| crystal | space group | case | functional | Néel temperature from linear-response theory [K] | experiment |
|---|---|---|---|---|---|
| LiFeSe₂ | No. 122 | - | r2SCAN linear response, Monte Carlo | 849 | - |
| CsTi₂ICl₄ | No. 12 | transition: Néel | r2SCAN linear response, Monte Carlo | 148 | - |
| Sr2NiO2Cl2 | I4/mmm | - | r2SCAN linear response, Monte Carlo | 175 | - |
| CrO | P42/mmc | transition: Néel | r2SCAN linear response, Monte Carlo | 367 | - |
| Ac₃BiFe₄O₁₂ | No. 6 | - | r2SCAN linear response, Monte Carlo | 684 | - |
| KFePdF₆ | No. 47 | transition: Néel | r2SCAN+U linear response, Monte Carlo | 607 | - |
| Ni₂PdSe₃ | No. 193 | - | r2SCAN linear response, Monte Carlo | 402 | - |
| MnSiN₂ (manganese silicon nitride) | No. 33 | transition: Néel | r2SCAN linear response, Monte Carlo | 529 | Néel temperature = 443 K (by magnetic susceptibility, on a polycrystal) |
| CsCoO₂ | No. 15 | transition: Néel | r2SCAN linear response, Monte Carlo | 513 | CsCoO2 (Cmce): Néel temperature = 423.7 K (by muon-spin relaxation) |
| LaCrO3 | R-3c | - | r2SCAN linear response, Monte Carlo | 231 | LaCrO3 (perovskite, Pnma): Néel temperature = 293 K |
| Fe3CrO6 | Pc | transition: Néel | r2SCAN linear response, Monte Carlo | 813 | - |
| SrReO₃ | No. 167 | transition: Néel | PBE linear response, Monte Carlo | 957 | - |
| KFeS2 | P21/c | transition: Néel | r2SCAN linear response, Monte Carlo | 696 | KFeS2 (C2/c): Néel temperature = 250 K (by neutron diffraction and heat capacity) |
| MnZn₂As₂ | No. 115 | - | r2SCAN linear response, Monte Carlo | 255 | - |
| CuCo₂FeS₄ | No. 5 | transition: Néel | r2SCAN linear response, Monte Carlo | 502 | - |
| RbCoO₂ | No. 122 | transition: Néel | r2SCAN linear response, Monte Carlo | 814 | - |
| CaFe₂Se₄ | No. 66 | - | r2SCAN linear response, Monte Carlo | 527 | - |
| LiFeO₂ (lithium iron dioxide) | No. 122 | transition: Néel | r2SCAN linear response, Monte Carlo | 910 | LiFeO2 (I41/amd): Néel temperature = 295 K (from the magnetic susceptibility) |
| O3-cobalt(IV) oxide | - | - | r2SCAN linear response, Monte Carlo | 77 | - |
| ZnCoSe₂ | No. 122 | transition: Néel | r2SCAN linear response, Monte Carlo | 223 | - |
| CsMnHfAsS₂ | No. 63 | transition: Néel | r2SCAN linear response, Monte Carlo | 374 | - |
| RbFeZnAs₂ | No. 119 | - | r2SCAN linear response, Monte Carlo | 594 | - |
| AgPbBiFe₂S₆ | No. 44 | - | r2SCAN linear response, Monte Carlo | 634 | - |
| Sr₂Ni₂O₃F₂ | No. 69 | transition: Néel | r2SCAN linear response, Monte Carlo | 357 | - |
| NiO | Fm-3m | - | r2SCAN linear response, Monte Carlo | 436 | Néel temperature = 524 K (NaCl-type, approximate) |
| Rb2Cr3S4 | Cm | transition: Néel | PBE+U linear response, Monte Carlo | 137 | - |
| VRhAs | No. 62 | - | r2SCAN linear response, Monte Carlo | 618 | - |
| NaNiF4 | Cmc21 | - | r2SCAN linear response, Monte Carlo | 91 | - |
| Rb₃NiPd₂F₉ | No. 123 | - | r2SCAN linear response, Monte Carlo | 647 | - |
| Ca3Co2O5Br2 | I4/mmm | - | r2SCAN linear response, Monte Carlo | 615 | - |
| KFeF4 | Cmcm | - | r2SCAN linear response, Monte Carlo | 193 | Néel temperature = 137 K |
| Li2FeTiO4 | Cm | - | r2SCAN linear response, Monte Carlo | 157 | - |